DFT results

MoN2Ti2Zr (space group P2/m, #10), neutral point defect Ti_Mo, 24-atom cell by r2SCAN+SOC -> density of states within about 0.4 eV of the Fermi energy 0.491 states/eV per atom
CuS2 (space group R-3m, #166), (10-10)-oriented surface, 8.4 Å film by HISS -> calculated band-gap energy 0.00 eV [expt.: bulk CuS2 (Pa-3): band gap = 0 eV (a metal, no gap)]